Within DFT (PBEsol), RhAl7 in P4/mmm is found to have a V/N of 15 Å3/atom.
Within r2SCAN meta-GGA, orthorhombic In$_2$Ga$_2$AlP$_5$ in #44 is found to have a V/N of 22 Å3/atom.
monoclinic Cd$_3$N$_2$ in #12 was studied in DFT (PBEsol), where its V/N equals 15 Å3/atom.
cubic Sc$_2$AgGa in #225 was studied in HSE06 hybrid DFT, where its V/N equals 20 Å3/atom.
Within HSE06 hybrid DFT, tetragonal Hf$_4$FeNi in #123 is found to have a V/N of 18 Å3/atom.
Within r2SCAN meta-GGA, rhombohedral Au$_3$TaSSe$_3$ in #160 is found to have a V/N of 28 Å3/atom.
Within DFT (PBEsol), monoclinic Ag$_3$C$_3$N$_3$Te$_2$S in #8 (remark: doubtful: it relaxed to a cell whose proportions differ from the given one's by over 8%) is found to have a V/N of 26 Å3/atom.
monoclinic ZrTiSe$_4$ in #10 was studied in HSE06+D3(BJ), where its V/N equals 22 Å3/atom. In experiments on ZrTiSe4 (P2/m), the volume is 23.13 Å³/atom (diffraction).
In4AlAs3Sb2 in R3m (-0.75% biaxial strain in the (0001) plane) was studied in MACE-MPA-0 (machine-learned potential), where its V/N equals 31 Å3/atom.
trigonal MgLaAlPb$_2$ in #156 was studied in r2SCAN meta-GGA, where its V/N equals 29 Å3/atom.
Within r2SCAN meta-GGA, AgCuZnAl in P4mm is found to have a V/N of 14 Å3/atom.
Within r2SCAN meta-GGA, Sc4Y3N7 in R3m is found to have a V/N of 13 Å3/atom.
Within SevenNet-l3i5 (machine-learned potential), trigonal SrGa$_2$Ge$_2$O$_8$ in #147 is found to have a V/N of 16 Å3/atom. In the lab, SrGa2Ge2O8 (P21/c) shows a volume of 14.68 Å³/atom (diffraction).
orthorhombic Rb$_2$CuBi in #63 was studied in PET-OMat-S (machine-learned potential), where its V/N equals 39 Å3/atom.
monoclinic Y$_4$HfZr$_3$Sb$_4$ in #12 was studied in r2SCAN meta-GGA, where its V/N equals 25 Å3/atom.
tetragonal TiPdNiAu in #119 was studied in EAM (force field), where its V/N equals 15 Å3/atom.